According to PET-MAD-S 1.6+D3(BJ) (machine-learned potential), Ga3PAs2 (Pmn21) has a cell volume per atom of 22 Å³/atom.
At the PBEsol level, FeNi2Zn (Pmmm) shows a cell volume per atom of 11 Å³/atom.
At the PBE+D3 level, Ga4As3N (P-43m) shows a cell volume per atom of 20 Å³/atom.
At the PBE level, PtPd2NiSi4 (Pm) shows a cell volume per atom of 15 Å³/atom.
At the PET-MAD-S 1.6 (machine-learned potential) level, corundum-type In2O3 (R-3c) shows a cell volume per atom of 13 Å³/atom. In experiments on In2O3 (R-3c), the volume is 12.61 Å³/atom (diffraction).
At the PBE+D3(BJ) level, Ta2NiS5 (Cmcm) shows a cell volume per atom of 19 Å³/atom.
At the PBEsol level, Mg3ZnO4 (Pm-3m) shows a cell volume per atom of 9 Å³/atom.
According to SevenNet-0+D3(BJ) (machine-learned potential), InAlO3 (Cm) has a cell volume per atom of 11 Å³/atom.